First-principles data

formula  space group  expt.  method  remark  cell volume per atom [A^3/atom]
Pd5AgSn3  P63/mcm  -  r2SCAN+rVV10  -  16.9
Ga2Al3P4As  Imm2  -  PET-OMat-S+D3(BJ) (machine-learned potential)  -  20.7
PtAgCu2Al6  Cm  -  HSE06  -  15.9
YBi3O4Se2  Amm2  -  r2SCAN  -  18.3
TaMnNi3Rh3  Amm2  -  MACE-MPA-0 (machine-learned potential)  -  13.4
La2Pt2Sn  P2/m  -  MACE-MPA-0 (machine-learned potential)  doubtful: it relaxed to a cell whose proportions differ from the given one's by over 8%  25.5
Ta6MoW4Co  Imm2  -  PBEsol  -  16.1
Ru2BiO6  P-31m  -  PBEsol  -  12.5
InAlGa3P3As2  Cm  -  PET-MAD-S 1.6 (machine-learned potential)  -  22.3
Ir2Rh3  P2_1/m  -  r2SCAN  -  13.9
AlB2-type WB2  P6/mmm  volume = 8.03 Å³/atom (diffraction)  MS-PBEl  -  8.8
GdTi2Ir2  Fmmm  -  SevenNet-0 (machine-learned potential)  doubtful: it relaxed to a cell whose proportions differ from the given one's by over 8%  19.3